Calculated properties

With r²SCAN+U, we obtain for monoclinic Cu₂FeAlO₄ (space group P2/c) a magnetic moment per atom of 0.00 μB/atom. With r2SCAN meta-GGA, we obtain for MgPd (space group P4/mmm) a V/N of 15.6 A^3/atom. In the lab, MgPd (Pm-3m) shows a volume of 15.78 Å³/atom (diffraction).